Calculated properties

ZnPdCoCa2 (Imm2)
functional: PET-OMat-S (machine-learned potential)
remark: without LO-TO splitting
highest phonon wavenumber at q = 0 (without LO–TO splitting): 218 cm^-1

Zn2Cd2Se3Te (C2), +0.5% biaxial strain parallel to (001)
functional: HSE
volume: 27.4 Å³ per atom

Mn2HfPb3O9 (P-3m1)
functional: GGA-PBEsol
electron effective mass m*: 1.56 m_0

Co2Ag3Ru (P3m1)
functional: PET-OMat-S (machine-learned potential)
lowest zone-centre optic mode frequency (negative when imaginary): 37.65 cm^-1

Fe3As (Pm-3n)
functional: r²SCAN
total magnetic moment per atom: 1.99 Bohr magnetons per atom

bromine (Cmce), pressure: 4 GPa
functional: rVV10
electron effective mass m*: 0.96 m_0

LuHI2 (P6_3/mmc), +1.6% [11-20] uniaxial strain
functional: HSE06+D3
remark: doubtful: the cell may not be fully relaxed
σ (uniaxial, tension positive): 1.118 GPa

wurtzite indium phosphide
functional: PET-OMat-S (machine-learned potential)
volume: 26.4 Å³ per atom
measured: InP (F-43m): volume = 25.41 Å³/atom (diffraction)

La8P4Se2S (C2/m), -2.4% [010] uniaxial strain
functional: r²SCAN
volume: 28.8 Å³ per atom

V3Al (Cmcm)
functional: HSEsol
calculated electronic band gap: 0.00 eV
measured: V3Al (phase not stated): band gap = 0 eV (a metal, no gap)

zinc-blende aluminum nitride, pressure: 12 GPa
functional: HSE
calculated electronic band gap: 4.63 eV
measured: AlN (zincblende, F-43m) at ambient pressure: band gap = 5.4 eV (0 K)

PbH4 (C2/c), pressure: 1 GPa
functional: G0W0+BSE
lowest direct exciton binding energy: 0.565 eV
lowest optically allowed excitonic transition energy: 5.711 eV
refractive index n at 589 nm with electron-hole interaction: 1.951

nevskite (BiSe) (P-3m1)
functional: optB86b-vdW
remark: doubtful: it includes the strain energy of another functional's geometry
E_f: -0.33 eV atom⁻¹
measured: formation enthalpy = -44 kJ/mol, or -0.228 eV/atom (298.15 K, solution calorimetry)

Ti3W3Al2C4 (P3m1), +1.6% uniaxial strain along [0001]
functional: MACE-MPA-0 (machine-learned potential)
volume: 12.3 Å³ per atom

Co5NiSi6 (C2/m)
functional: GGA-PBEsol
E_f: -0.51 eV atom⁻¹

pyrochlore indium germanate, (111)-plane biaxial strain: +1.5%, cell clamped out of plane
functional: r²SCAN
calculated electronic band gap: 1.72 eV
measured: unstrained In2Ge2O7 (C2/m): band gap = 4.43 eV

Be2SrCs2F8 (R-3m)
functional: HSE
calculated electronic band gap: 9.08 eV

Zn6N (P-31m)
functional: MACE-MPA-0 (machine-learned potential)
lowest zone-centre optic mode frequency (negative when imaginary): 46.72 cm^-1

CuCdTa (P4/nmm)
functional: optB88-vdW
calculated electronic band gap: 0.00 eV

TiTa2Sr3O9 (P-3m1), -2.4% [11-20] uniaxial strain
functional: r²SCAN
mean transverse normal strain: 0.720 %

SnGe4Si7 (P3m1), (0001)-plane biaxial strain: +3%, cell clamped out of plane
functional: B1WC
calculated minimum direct band gap: 0.603 eV

Ti2SiPTe2 (P-4m2)
functional: HSE06+D3(BJ)
E_f: -0.89 eV atom⁻¹

Ti4C3O (Cmmm)
functional: optPBE-vdW
remark: doubtful: it includes the strain energy of another functional's geometry
E_f: -1.47 eV atom⁻¹

Al3Ga4As7 (R3), pressure: 2 GPa
functional: LAK
remark: doubtful: the result may owe much to the strain of another method's geometry
electron effective mass m*: 0.39 m_0

C9H5N (P-1)
functional: HSE06+D3(BJ)
calculated electronic band gap: 3.87 eV

ScTeCl (Pmmn)
functional: rev-vdW-DF2
calculated minimum direct band gap: 0.560 eV

SnIn3Pt4 (Fmmm), lattice parameters set to Pt4In3Ga values
functional: HSE
calculated electronic band gap: 0.00 eV

Ti2Al2O7 (C2/c), pressure: 6 GPa
functional: HSE
calculated minimum direct band gap: 5.307 eV

GeSiO4 (I41md), -1.5% biaxial strain in the (001) plane
functional: QSGW
calculated electronic band gap: 7.45 eV

ZnAuAgPd2 (Cmcm)
functional: HSE12s
density of states within about 0.2 eV of the Fermi energy: 0.222 states/eV per atom

CoFeY2Ge4 (C2), +0.75% biaxial strain parallel to (001)
functional: HISS
calculated electronic band gap: 0.00 eV

dibromogermane (C2/m), lattice parameters set to GeH2Cl2 values
functional: LDA
remark: doubtful: it relaxed to a cell whose proportions differ from the given one's by over 8%
calculated electronic band gap: 2.13 eV